Simulation summary

1. triclinic CuC₃NH₄I [P1̄], two-dimensional structure, N = 2 layers: HSE06+D3 calculated lowest direct bandgap 2.409 eV
2. orthorhombic N₂OTaY [Pnma], (100) surface plane, 5.7 Å thick: HISS+SOC calculated lowest direct bandgap 3.571 eV [observed: bulk N2OTaY (alloy, Pnma): band gap 2.1 eV (diffuse reflectance)]
3. orthorhombic BaF₄H₂O₂Te [Pmn2₁], (100) surface plane, 16.4 Å thick: rMS-RPBEl calculated lowest direct bandgap 5.246 eV [observed: bulk BaF4H2O2Te (Pmn21): optical gap 5.9 eV]
4. chalcopyrite ZnSnN2 [I-42d], (110) surface, 6.7 Å film: DFT (r2SCAN) calculated lowest direct bandgap 0.843 eV
5. monoclinic S₂SnSr [P2₁/m], (100) surface plane, 12.6 Å thick: SCAN+rVV10 calculated lowest direct bandgap 1.330 eV
6. SrGeF6 [Fm-3m], (001) surface, 12.6 Å film: DFT (r2SCAN) calculated lowest direct bandgap 6.849 eV
7. orthorhombic CsRbSbTl [Imm2], (100) surface plane, 9.2 Å thick: hybrid DFT (HSE06) calculated lowest direct bandgap 0.835 eV
8. hexagonal AsLaPd [P6₃/mmc], (112̄0) surface plane, 6.5 Å thick: DFT (r2SCAN) (remark: doubtful: the gap is so narrow that the bands may be crossed or inverted) calculated lowest direct bandgap 0.101 eV
9. orthorhombic ordered CdSe₀.₅Te₀.₅ [Pmc2₁], (010) surface plane, 7.7 Å thick: DFT (r2SCAN) calculated lowest direct bandgap 1.398 eV
10. Ba2SrS3 [P-3m1], (10-10) surface, 11.4 Å film: HSEsol calculated lowest direct bandgap 2.260 eV
11. rhombohedral MgPb₃S₄ [R3̄m], (101̄0) surface plane, 5.8 Å thick: DFT (r2SCAN) calculated lowest direct bandgap 0.874 eV
12. tetragonal LiS₂Y [I4₁/amd]: HISS calculated lowest direct bandgap 3.414 eV
13. RhPCl2 [P3m1], sheet, 1 layer: HLE17 calculated lowest direct bandgap 2.453 eV
14. monoclinic LaAs₂ (lanthanum diarsenide) [P2₁/c], (001) surface plane, 10.2 Å thick: HISS+SOC calculated lowest direct bandgap 1.083 eV
15. LaRhAsF [P4/nmm], (101) surface, 7.3 Å film: HSE12s calculated lowest direct bandgap 0.649 eV
16. hexagonal AgPSr [P6₃/mmc], (112̄0) surface plane, 8.7 Å thick: DFT-PBEsol calculated lowest direct bandgap 0.401 eV
17. monoclinic CaI₄Li₂ [C2/m]: HSE12s calculated lowest direct bandgap 5.148 eV
18. orthorhombic BrF₃K₂Pd [Amm2], (010) surface plane, 9.9 Å thick: HISS+SOC calculated lowest direct bandgap 3.612 eV
19. CaCdCs₂I₆, slab cut parallel to the (101̄0) plane, with a thickness of about 7 Å: hybrid DFT (HSE06) calculated lowest direct bandgap 3.706 eV
20. trigonal Br₆Li₂Pt [P3̄1m], two-dimensional structure, thickness 1 layer: HSE06+D3 calculated lowest direct bandgap 3.219 eV
21. orthorhombic InKS [Cmcm], (001) surface plane, 9.0 Å thick: r2SCAN+rVV10 calculated lowest direct bandgap 1.486 eV
22. tetragonal CaCu₂GeSe₄ [I4̄2m], (100) surface plane, 15.2 Å thick: HSE12s calculated lowest direct bandgap 2.016 eV
23. Ag2GaBO4 [I-4]: hybrid DFT (HSE06) calculated lowest direct bandgap 2.454 eV
24. hexagonal BiNaSr [P6̄2m]: WC calculated lowest direct bandgap 0.265 eV